Simulation summary

Crystal  Space group  System  Method  Result  expt.
BCGeV  R3m  -  PBE+D3(BJ)  energy of formation 0.13 eV/atom  -
alpha-quartz O2Si  -  +2.25% axial strain along [0001] at fixed cross-section  DFT (PBEsol)  energy relative to the unstrained cell 1.427 meV/atom; uniaxial stress, positive in tension 1.912 GPa  -
hawleyite (CdS)  -  -  r2SCAN meta-GGA  hole mass (harmonic mean over directions) 0.329 m_e  CdS (wurtzite, P63mc): hole mass = 0.8 m_e
NaTlV2O6  C2/c  -  PBE+U  volume 16.6 Å³/atom  -
rock-salt BrNa  -  -  RPBE  volume 29.8 Å³/atom  volume = 26.64 Å³/atom (diffraction)
CaP2Pd2  I4/mmm  -  DFT (PBE)  lowest optical phonon at the zone centre (negative if imaginary) 70.75 cm⁻¹  -
Ga2InAlP4  P3m1  P3m1 order with 20% unlike pairs  GFN1-xTB (tight binding)  volume 22.9 Å³/atom  -
Mo  Im-3m  -  EAM (force field)  volume 15.6 Å³/atom  volume = 15.57 Å³/atom (diffraction)
Fe3Y  R-3m  -  r²SCAN+rVV10  net moment 1.60 μB/atom  net moment = 1.22 μB/atom (at a low temperature)
BNO4  P21  P = 15 GPa  PBEsol+D3(BJ)  volume 7.5 Å³/atom  -
AsGa3NP  P3m1  -  MACE-MPA-0 (machine-learned potential)  shear modulus (Hill average) 34.22 GPa; Young's modulus (Hill average) 89.73 GPa; elastic constant C11 120.2 GPa; elastic constant C12 57.09 GPa; elastic constant C13 51.43 GPa; elastic constant C33 155.0 GPa  -
Sc5InN6  P2/m  -2% uniaxial strain along [010]  DFT (PBE)  calculated smallest direct gap 0.467 eV  -